DFT results

## PdTi (space group Pm-3m), at 16 GPa
r2SCAN meta-GGA results
volume: 15 Å³/atom
observed: PdTi (Pm-3m) at ambient pressure: volume = 16.08 Å³/atom (diffraction)